First-principles data

CdSnO2 (P4/nmm) by PBE+D3(BJ) => crystal density 6.745 g/cc, average nearest-neighbor distance 2.232 angstrom, lattice constant a 4.043 angstrom, unit-cell edge length c 7.927 angstrom, avg. NN distance at the Cd site (4 neighbors) 2.213 angstrom
ScF$_3$ (P$\bar{3}$m1, no. 164), at 12 GPa by LDA (remark: doubtful) => wavenumber of the lowest-lying optical phonon at the Brillouin zone centre (negative if imaginary) 197.0 cm-1
α-Ga$_2$O$_3$, -2.4% biaxial strain in the (0001) plane by PBEsol => computed VBM–CBM gap 3.0 eV [observed: unstrained Ga2O3 (α, corundum, R-3c): band gap = 5.1 eV]
Mg5S3SeTe (Imm2) by PET-OMat-S+D3(BJ) (machine-learned potential) => volume per atom 25 Å³/atom
VWGe$_4$ (Pmc2$_1$, no. 26) by PBEsol => ΔH$_f$ -0.1 eV per atom
WZ AlAs by MACE-MPA-0 (machine-learned potential) => G$_H$ 34.47 GPa, VRH Young's modulus 91.18 GPa, elastic stiffness c11 132.6 GPa, elastic stiffness c12 66.15 GPa, elastic stiffness c13 53.09 GPa, elastic stiffness c33 161.3 GPa [observed: AlAs (F-43m): shear modulus = 42.4 GPa, Young's modulus = 116 GPa]
monoclinic HfO$_2$, at 3 GPa by SevenNet-l3i5 (machine-learned potential) => volume per atom 12 Å³/atom [observed: HfO2 (P21/c) at ambient pressure: volume = 11.53 Å³/atom (diffraction)]
CdCu$_3$SnSiO$_8$ (R3m, no. 160), -3% biaxial strain in the (0001) plane, other dimensions held by PBEsol (remark: doubtful: the gap is so narrow that the bands may be inverted) => electron effective mass m* 1.65 m0
rock-salt LiCl by PBEsol => Poisson's ratio (Voigt–Reuss–Hill average) 0.225, polycrystalline longitudinal sound velocity 5.549 km/s, S-wave velocity of the polycrystalline material 3.308 km/s, Debye temperature (elastic) 430.6 K [observed: Poisson's ratio = 0.248 (NaCl structure, polycrystal, 298 K, Voigt-Reuss-Hill average of single-crystal constants, from single-crystal elastic constants), longitudinal speed of sound = 5.17 km/s (rock salt, 300 K, Hill average of single-crystal constants, ultrasonic pulse), transverse speed of sound = 3.108 km/s (rock salt, 300 K, Hill average of measured single-crystal constants, ultrasonic pulse), Debye temperature = 420 K (from measurements near half the Debye temperature)]
ZnGaAl (P4mm, no. 99) by LDA => volume per atom 16 Å³/atom
AgCrZrS$_4$ (P2/m, no. 10), on the lattice of AgCrZrSe4 by HSEsol => magnetic moment per atom 0.4 μB per atom
Hf$_4$ZrC$_2$N$_3$ (Imm2, no. 44), +3% biaxial strain in the (001) plane by RPBE => N(E) within ~0.2 eV of E$_F$ 0.247 states/eV per atom
NiAs-type TiSb, started as P63/mmc by r2SCAN => N(E) within ~0.2 eV of E$_F$ 0.838 states/eV per atom, ⟨v$_F$⟩ 2.655 10⁵ m/s
CdZnF$_4$ (Cmmm, no. 65) by PBE (remark: without LO-TO splitting) => highest optical phonon frequency at Γ 463 cm-1
Sr2ZrNbO6 (P4/mmm) by SevenNet-0 (machine-learned potential) => elastic stiffness c44 53.45 GPa
NbSe$_2$F (Amm2, no. 38) by SevenNet-0 (machine-learned potential) => wavenumber of the lowest-lying optical phonon at the Brillouin zone centre (negative if imaginary) -48.74 cm-1
cubic CaZrO$_3$ (Pm$\bar{3}$m, no. 221), at 6 GPa by optB88-vdW => volume per atom 14 Å³/atom [observed: CaZrO3 (Pm-3m) at ambient pressure: volume = 12.99 Å³/atom (diffraction)]
hexagonal Lu$_2$O$_3$ by r2SCAN => volume per atom 13 Å³/atom [observed: Lu2O3 (I213): volume = 13.94 Å³/atom (diffraction)]
Sn$_5$S$_9$Se, two-dimensional (2D) nanosheet, +1% biaxial strain in its plane by r2SCAN => computed minimum direct energy gap 1.534 eV
zinc-blende GaAs (F-43m), -1.5% uniaxial strain along [111] by PBE+D3(BJ) => wavenumber of the lowest-lying optical phonon at the Brillouin zone centre (negative if imaginary) 270.2 cm-1
cubic BN by PBE => crystal density 3.459 g/cc, average nearest-neighbor distance 1.570 angstrom, lattice constant a 3.626 angstrom, avg. NN distance at the B site (4 neighbors) 1.570 angstrom [observed: density = 3.45 g/cm³ (zincblende, 298 K), a = 3.615 Å (zinc blende, high-pressure form)]
RhSi (P2$_1$/c, no. 14), -3.6% uniaxial strain along [001] by optB86b-vdW => computed VBM–CBM gap 0.0 eV
nickeline (NiAs) (P6$_3$/mmc, no. 194), at 10 GPa by LDA => N(E) within ~0.2 eV of E$_F$ 0.478 states/eV per atom
TiSi$_2$O$_6$ (C222, no. 21), -1.2% biaxial strain in the (100) plane by PBE (remark: doubtful) => electron effective mass m* 2.54 m0